Calculated properties

Experiment gives VCl3 (R-3) a volume of 22.62 Å³/atom (diffraction). BEEF-vdW gives VCl3 (R-3) an average volume per atom of 26 Å^3/atom.

In the lab, ZrO2 (P42/nmc) shows a volume of 11.16 Å³/atom (diffraction). revPBE+D3 gives tetragonal ZrO2 an average volume per atom of 11 Å^3/atom.

When PdTe2 (P-3m1) is measured, the volume is 23.90 Å³/atom (113 K, diffraction). r²SCAN gives PdTe2 (P-3m1) an average volume per atom of 25 Å^3/atom.

Measurements on RbTi2(PO4)3 (R-3c) find a volume of 12.97 Å³/atom (295 K, diffraction). r²SCAN predicts that NZP-type RbTi2(PO4)3 has an average volume per atom of 13 Å^3/atom.

In the lab, YbAgGe (P-62m) shows a volume of 19.81 Å³/atom (diffraction). PBEsol gives YbAgGe (P-62m) an average volume per atom of 20 Å^3/atom.

In experiments on AlOCl (Pmmn), the volume is 16.71 Å³/atom (diffraction). PBEsol predicts that AlOCl (Pmmn) has an average volume per atom of 16 Å^3/atom.

Experimentally, CaIrO3 (Cmcm) has a volume of 11.31 Å³/atom (293 K, diffraction). MS2 predicts that post-perovskite CaIrO3 has an average volume per atom of 11 Å^3/atom.

In experiments on TiB2 (P6/mmm), the volume is 8.55 Å³/atom (diffraction). vdW-DF3-opt2 gives AlB2-type TiB2 (P6/mmm) an average volume per atom of 8 Å^3/atom.

Experimentally, LiBaB9O15 (R-3c) has a volume of 11.37 Å³/atom (293 K, diffraction). HSE06 gives LiBaB9O15 (R-3c) an average volume per atom of 12 Å^3/atom.

Experimentally, BaYb2CuO5 (Pnma) has a volume of 13.28 Å³/atom (diffraction). HSEsol predicts that green phase BaYb2CuO5 has an average volume per atom of 13 Å^3/atom.

Measurements on YAg (Pm-3m) find a volume of 23.70 Å³/atom (diffraction). r²SCAN0 predicts that YAg (Pm-3m) has an average volume per atom of 24 Å^3/atom.

BLYP gives KH3Se2O6 (Pbcn) an average volume per atom of 16 Å^3/atom.

When Sc (P63/mmc) is measured, the volume is 24.97 Å³/atom (diffraction). r²SCAN0 predicts that hcp Sc (P63/mmc) has an average volume per atom of 25 Å^3/atom.

MS2 predicts that Cs3Bi2I6Cl3 (P-3m1) has an average volume per atom of 43 Å^3/atom.

In experiments on Bi2O3 (P21/c), the volume is 16.51 Å³/atom (diffraction). optB86b-vdW gives alpha-Bi2O3 (P21/c) an average volume per atom of 17 Å^3/atom.

In the lab, KNbO3 (P4mm) shows a volume of 12.98 Å³/atom (diffraction). HSE06+D3 gives cubic KNbO3 an average volume per atom of 12 Å^3/atom.

r²SCANh predicts that TiP-type MoC has an average volume per atom of 10 Å^3/atom.

Experimentally, Ca4LaO(BO3)3 (Cm) has a volume of 13.01 Å³/atom (diffraction). LAK gives Ca4LaO(BO3)3 (Cm) an average volume per atom of 13 Å^3/atom.

HSE06 gives LiGdF4 (I41/a) an average volume per atom of 13 Å^3/atom.

Measurements on MoSi2 (I4/mmm) find a volume of 13.42 Å³/atom (diffraction). r²SCAN+D3 predicts that alpha-MoSi2 (I4/mmm) has an average volume per atom of 13 Å^3/atom.

r²SCAN predicts that Rh2Si (Pnma) has an average volume per atom of 13 Å^3/atom.

Measurements on Bi (R-3m) find a volume of 35.39 Å³/atom (diffraction). revTPSS predicts that rhombohedral Bi has an average volume per atom of 35 Å^3/atom.

MACE-MPA-0 (a learned potential that was trained on PBE), at its own relaxed structure and not DFT's gives Zr5Sn3 (P63/mcm) an average volume per atom of 23 Å^3/atom.

As measured, K2EuGeSe5 (P21/c) has a volume of 29.22 Å³/atom (167 K, diffraction). PBE+D3 predicts that K2EuGeSe5 (P21/c) has an average volume per atom of 28 Å^3/atom.

When HfRh3 (Pm-3m) is measured, the volume is 14.96 Å³/atom (diffraction). vdW-DF3-opt2 predicts that Cu3Au-type HfRh3 has an average volume per atom of 15 Å^3/atom.

BEEF-vdW predicts that Heusler Pd2HfGa has an average volume per atom of 17 Å^3/atom.

When LaOs2 (Fd-3m) is measured, the volume is 19.29 Å³/atom (diffraction). revPBE+D3 predicts that LaOs2 (P63/mmc) has an average volume per atom of 19 Å^3/atom.

Experiment gives K (Im-3m) a volume of 71.77 Å³/atom (66 K, diffraction). r²SCAN, at 300 K with vibrations predicts that K (Im-3m) has an average volume per atom of 80 Å^3/atom.

In experiments on AlCl3 (C2/m), the volume is 22.09 Å³/atom (diffraction). optB86b-vdW gives AlCl3 (C2/m) an average volume per atom of 22 Å^3/atom.

PBE+D3 gives antiperovskite MgNi3C an average volume per atom of 11 Å^3/atom.

optB86b-vdW predicts that FeGe(OH)6 (P1) has an average volume per atom of 8 Å^3/atom.

optB86b-vdW gives AlB2-type NbB2 (P6/mmm) an average volume per atom of 9 Å^3/atom.